Computed values

Formula; Symmetry; Case; Method; Average volume per atom [Å^3/atom]; lab value
YVO4; I41/amd, tetragonal; [110] axis strained uniaxially by -1.5%; MACE-MPA-0 (machine-learned potential); 13.9; unstrained YVO4 (I41/amd): volume = 13.28 Å³/atom (diffraction)